{"formula": "BiCoS2", "sg": "R-3m", "xc": "r²SCAN", "volume [Å³/atom]": 19.8}
{"formula": "Cs6K7", "sg": "P63/mmc", "xc": "r²SCAN", "volume [Å³/atom]": 97.7}
{"formula": "Rb3P2Br9", "sg": "P-3m1", "xc": "r2SCAN+rVV10", "volume [Å³/atom]": 30.8}
{"formula": "InHfTe2", "sg": "P-3m1", "xc": "r2SCAN+rVV10", "volume [Å³/atom]": 29.4}
{"formula": "Na2ZrSi4O11·2H2O", "sg": "P21/c", "xc": "r²SCAN", "volume [Å³/atom]": 11.7}
{"formula": "Sr2BiAuO6", "sg": "C2/m", "xc": "r²SCAN", "volume [Å³/atom]": 15.1}
{"formula": "Zr6Fe2Cu", "sg": "Immm", "xc": "r²SCAN", "volume [Å³/atom]": 19.3}
{"formula": "SnNbSe2", "sg": "R-3m", "xc": "r²SCAN", "volume [Å³/atom]": 23.9}
{"formula": "C20H42S2", "sg": "P-1", "xc": "r2SCAN+rVV10", "volume [Å³/atom]": 7.6}
{"formula": "K6CrP4", "sg": "P63mc", "xc": "r2SCAN+rVV10", "volume [Å³/atom]": 29.9}
{"formula": "Ca3GeN", "sg": "Pm-3m", "xc": "r²SCAN", "volume [Å³/atom]": 22.0, "experiment": "volume = 21.53 Å³/atom (diffraction)"}
{"formula": "Ba2InCmTe5", "sg": "Cmc21", "xc": "r2SCAN+rVV10", "volume [Å³/atom]": 36.6}
{"formula": "K2IrTe3O12", "sg": "C2/m", "xc": "r²SCAN", "volume [Å³/atom]": 14.3}
{"formula": "Tl2AgCaCl5", "sg": "Cmc21", "xc": "r2SCAN+rVV10", "volume [Å³/atom]": 27.0}
{"formula": "C12H8N6O2S", "sg": "C2/c", "xc": "r2SCAN+rVV10", "volume [Å³/atom]": 10.2}
{"formula": "Rb2MnZr3O8", "sg": "R3m", "xc": "r2SCAN+U", "volume [Å³/atom]": 17.7}
{"formula": "ZnAlB", "sg": "P3m1", "xc": "r²SCAN", "volume [Å³/atom]": 12.3}
{"formula": "NaScAt4", "sg": "P2/m", "xc": "r2SCAN+rVV10", "volume [Å³/atom]": 39.3}
{"formula": "YWN3", "sg": "Pmc21", "xc": "r²SCAN", "volume [Å³/atom]": 12.9}
{"formula": "BaZr(IO3)6", "sg": "P-1", "xc": "r²SCAN", "volume [Å³/atom]": 16.9, "experiment": "volume = 16.63 Å³/atom (298 K, diffraction)"}
{"formula": "Na6CrCl8", "sg": "I4/mmm", "xc": "r2SCAN+U", "volume [Å³/atom]": 23.1}
{"formula": "LiCd2CrF8", "sg": "Cmmm", "xc": "r2SCAN+U", "volume [Å³/atom]": 13.1}
{"formula": "Sr5Ca4Mg", "sg": "P4/mmm", "xc": "r²SCAN", "volume [Å³/atom]": 47.3}
{"formula": "La3NiSiS7", "sg": "P1", "xc": "r²SCAN", "volume [Å³/atom]": 22.6}
{"formula": "CoRu", "sg": "Pmma", "xc": "r²SCAN", "volume [Å³/atom]": 12.1}
{"formula": "Nb2Ru6B", "sg": "Fm-3m", "xc": "r²SCAN", "volume [Å³/atom]": 13.7}
{"formula": "YZn2In2", "sg": "I4/mmm", "xc": "r²SCAN", "volume [Å³/atom]": 21.1}
{"formula": "La4CoCu3", "sg": "Pmm2", "xc": "r²SCAN", "volume [Å³/atom]": 24.5}
{"formula": "RbPaVO5", "sg": "C2/c", "xc": "r²SCAN", "volume [Å³/atom]": 17.1}
{"formula": "Ti3V3Sb2", "sg": "R32", "xc": "r²SCAN", "volume [Å³/atom]": 16.4}
{"formula": "MnNiRuSi", "sg": "F-43m", "xc": "r²SCAN", "volume [Å³/atom]": 12.3}
{"formula": "BaCaSnBr6", "sg": "P42nm", "xc": "r2SCAN+rVV10", "volume [Å³/atom]": 37.8}